{"compound": "spinel Ti₂LiO₄", "measured": "volume = 10.55 Å³/atom (diffraction)", "method": "rVV10", "volume [Å³/atom]": 10.8}
{"compound": "Cr₂S₃O₁₂", "space_group": "R-3", "measured": "a = 8.132, c = 21.943 Å (hexagonal)", "method": "revPBE", "lattice constant a [Å]": 8.336, "lattice constant c [Å]": 22.486}